| crystal | space group | system | observed | theory | remark | result |
|---|---|---|---|---|---|---|
| Sr2TiIrO6 | No. 12 | - | - | GGA-PBEsol | - | bulk modulus 193 GPa |
| ordered Ba0.5Sr0.5Cl2 | No. 123 | +2.4% isotropic strain within the (110) plane | - | HSE06 hybrid DFT | - | calculated smallest valence-to-conduction band gap at the same k-point 6.377 eV; mh* (harmonic average over directions) 1.096 m0; strain energy 7.284 meV/atom; average in-plane stress (σxx + σyy)/2 (tensile > 0) 1.548 GPa |
| C14H24Ge2 | No. 12 | - | - | r2SCAN meta-GGA | doubtful | mh* (harmonic average over directions) 2.866 m0 |
| TiVCSi | No. 164 | -0.8% strain applied along the [0001] axis | - | HSE12s | - | density of states within about 0.2 eV of the Fermi energy 0.316 states/eV per atom; strain energy 0.818 meV/atom; uniaxial stress (tension positive) -2.468 GPa |
| Ni2Cu2Sn3 | No. 38 | - | - | GGA-PBEsol | - | bulk modulus 101 GPa |
| MgV2O5 | No. 63 | - | - | LDA+U | - | largest local spin magnetic moment μ_spin 1.017 Bohr magnetons |
| W2Pt3 | No. 139 | - | - | RPA@r²SCAN | - | formation enthalpy -0.2 eV per atom |
| Ge2Bi2Se5 | - | sheet | - | DFT-LDA | - | calculated bandgap 0.6 eV |
| SrAg2Si2 | No. 139 | +2% isotropic strain within the (001) plane | unstrained SrAg2Si2 (I4/mmm): a = 4.38, c = 10.48 Å; unstrained SrAg2Si2 (ThCr2Si2 type, I4/mmm): density = 5.94 g/cm³ (X-ray density, X-ray diffraction) | r2SCAN meta-GGA | - | a-axis length 4.477 Å; c-axis lattice parameter 10.30 Å; density 5.782 g/cm3; average nearest-neighbor distance 2.664 Å; shortest bond length from Ag to its first coordination sphere 2.647 Å; longest Ag–X distance (X = first-shell neighbor) 2.647 Å |
| ordered In0.25Ga0.75P | No. 156 | -3% isotropic strain within the (10-10) plane | - | HSE06 hybrid DFT | - | calculated bandgap 1.4 eV |
| FeSbO4 | I41md | spins ferromagnetic | - | SCAN | - | net magnetic moment μ 0.5 μB/atom |
| In4P2BiSb | No. 25 | -1.5% strain applied along the [100] axis | - | PBEsol+D3(BJ) | - | average volume per atom 30 Å^3/atom |